DFT results

Compound & Space group & Case & Method & Remark & Result & measured \\
\hline
Nb-Sn compound Nb$_{4}$Sn$_{3}$ & I4/mmm, No. 139 & - & PBEsol+DMFT & - & largest lasting moment of a d shell in the paramagnet 0.124 μB; largest instantaneous moment of a d shell 1.749 μB; mass enhancement of the quasiparticles 1.114 & - \\
ordered PtSe$_{1.5}$Te$_{0.5}$ & P2/m, No. 10 & two-dimensional crystal, 2-layer slab & r²SCAN+rVV10 & - & cleavage energy 0.46 J/m2 & - \\
WPO$_{5}$ & C2/c, No. 15 & As$_{O}$ center (site 2 of 3), 1/20 substitution & r²SCAN & - & lattice constant a 7.210 Å; lattice constant b 7.898 Å; lattice constant c 7.363 Å; mean distance from the doped site to its nearest neighbour 2.207 Å; change in volume per atom 2.265 % & - \\
Na$_{2}$TlAs (sodium thallium arsenide) & P2$_{1}$/m, No. 11 & (0 1 0)-oriented surface, film 4.5 angstroms in thickness & HSE & - & theoretical band gap 1.01 eV & - \\
In3Al2P4As & Imm2 & (010) surface, 6.1 Å film & HSE & - & theoretical smallest direct gap 1.378 eV & - \\
thortveitite-type Sc2Ge2O7 & C2/m & In substituting for Ge, 1 in 6 & r²SCAN & - & net spin moment of the cell 1 μB; largest spin moment on one atom 0.578 μB & - \\
ZnAl2Se4 & Fd-3m & - & r²SCAN & - & energy of formation -0.95 eV/atom & - \\
CrO2F2 & P21/c & Se substituting for O (site 1 of 2), 1 in 16 & vdW-DF-cx & doubtful: a label or description may not fit the structure that was computed & theoretical widest gap near the Fermi level 1.014 eV; theoretical gap between filled and empty levels 1.014 eV & - \\
In$_{2}$Al$_{4}$AsSb$_{5}$ & P1, No. 1 & Mg$_{In}$ center (next to 1 As and 3 Sb), 1/4 substitution & r²SCAN & doubtful & substitution energy 0.01 eV & - \\
Ca$_{4}$PbTe$_{5}$ (calcium lead telluride) & I4/mmm, No. 139 & (0 0 1)-oriented surface, film 15.8 angstroms in thickness & r²SCAN & - & ionization energy 4.47 eV & - \\
Ni$_{2}$PO$_{5}$ & Fddd, No. 70 & As$_{P}$ center, 1/4 substitution & r²SCAN & - & substitution energy 4.19 eV & - \\
Mn-Co-Pt compound Mn$_{6}$Co$_{5}$Pt & Immm, No. 71 & (0 0 1)-oriented surface, film 18.2 angstroms in thickness & HSE & - & net moment 2.57 μB/atom & - \\
Ni-Ag-Cu-Al compound Ni$_{2}$Ag$_{2}$Cu$_{2}$Al$_{9}$ & P3m1, No. 156 & Fe$_{Cu}$ center (site 2 of 2), 1/6 substitution & r²SCAN & - & density of states within about 0.4 eV of the Fermi level 0.215 states/eV per atom & - \\
NbRu2Ta2W & Cmmm & (100) surface, thickness t = 8.9 Å & r²SCAN+rVV10 & - & density of states within about 0.2 eV of the Fermi level 0.759 states/eV per atom & - \\
Ti-Ru compound Ti$_{5}$Ru$_{3}$ & - & (110)-oriented film, roughly 9 Å in thickness, outermost Ru sites occupied by Fe & SOGGA & - & density of states within about 0.2 eV of the Fermi level 0.792 states/eV per atom & - \\
GeSb$_{2}$Se$_{2}$Te$_{2}$ & Cm, No. 8 & - & r²SCAN+rVV10 & - & lattice constant a 7.130 Å; lattice constant b 4.115 Å; lattice constant c 27.30 Å & - \\
Y-Ni-Ga compound YNi$_{2}$Ga & P6$_{3}$/mmc, No. 194 & neutral C$_{i}$ center, 32-atom host supercell, chemical potentials taken from the elemental phases & LDA & doubtful: it includes the strain energy of another functional's geometry & defect formation energy 0.55 eV & - \\
NaCl-type hafnium monocarbide & - & F$_{C}$ center, 1/16 substitution & r²SCAN+SOC & - & density of states within about 0.4 eV of the Fermi level 0.181 states/eV per atom & - \\
Cu3SbSe4 & I-42m & Na substituting for Cu (site 2 of 2), 1 in 12 & r²SCAN+SOC & - & density of states within about 0.4 eV of the Fermi level 0.325 states/eV per atom & - \\
WB$_{2}$ (tungsten diboride) & R-3m, No. 166 & - & r²SCAN & - & volume 9.1 Å³/atom & WB2 (P6/mmm): volume 8.03 Å³/atom (diffraction) \\
Y-Au-Al compound Y$_{3}$Au$_{2}$Al & P4/mmm, No. 123 & neutral Vac$_{Al}$ center, 24-atom supercell & r²SCAN & - & mean outward shift of the defect site's first shell of neighbours -0.039 Å; largest shift of a host atom 0.039 Å & - \\
Rb2MnF5 & P4/mmm & neutral Mn vacancy, 32-atom cell & r²SCAN+rVV10 & - & net spin moment of the cell 1.051 μB; largest spin moment on one atom 3.346 μB & - \\
SrMnSi & P4/nmm & (100) surface, 7.9 Å film & GGA-PBEsol & - & work function 2.86 eV & - \\
Cr-Al compound CrAl & - & (110)-oriented film, slab thickness of about 11 Å & GGA-PBEsol & doubtful & lattice constant a 5.150 Å; lattice constant b 8.151 Å; mean distance to the nearest neighbour 2.403 Å; height between the outermost atoms 9.869 Å & - \\
Mg$_{2}$SiO$_{4}$ (dimagnesium silicate) & Fd-3m, No. 227 & Hf$_{Mg}$ center, 1/8 substitution & r²SCAN+D3(BJ)-ATM & - & substitution energy 3.43 eV & - \\
Nb4GaSb2 & I4/mcm & - & PET-OMat-S (machine-learned potential) & - & shear modulus (Hill average) 68.89 GPa; Young's modulus (Hill average) 173.8 GPa; elastic constant C11 196.4 GPa; elastic constant C12 69.99 GPa; elastic constant C13 75.35 GPa; elastic constant C33 270.3 GPa & - \\
Hf-Ti-Al compound HfTi$_{2}$Al$_{4}$ & I4/mmm, No. 139 & - & HISS+SOC & - & density of states within about 0.4 eV of the Fermi level 0.448 states/eV per atom & - \\
Ca-Au compound CaAu$_{2}$ & Imma, No. 74 & neutral Vac$_{Au}$ center, supercell of 24 atoms, under calcium-rich conditions & GGA-PBEsol & - & defect formation energy -0.14 eV & - \\
VW$_{2}$Si$_{6}$ (vanadium tungsten silicide) & I4/mmm, No. 139 & (1 1 0)-oriented surface, film 6.7 angstroms in thickness & GGA-PBEsol & - & density of states within about 0.2 eV of the Fermi level 0.788 states/eV per atom & - \\
PbCd$_{3}$SSe$_{3}$ & Pmm2, No. 25 & Cu$_{Pb}$ center, 1/4 substitution & SevenNet-0 (machine-learned potential) & - & substitution energy 0.65 eV & - \\
Sr2SnO4 & P42/ncm & Pb substituting for Sn, 1 in 4 & LDA & doubtful: it includes the strain energy of another functional's geometry & substitution energy 3.00 eV & - \\
ordered Mg$_{0.5}$Zn$_{0.5}$Pd & I4/mmm, No. 139 & neutral Pd$_{Zn}$ center, 32-atom host supercell, chemical potentials taken from the elemental phases & r²SCAN & - & defect formation energy 0.52 eV & - \\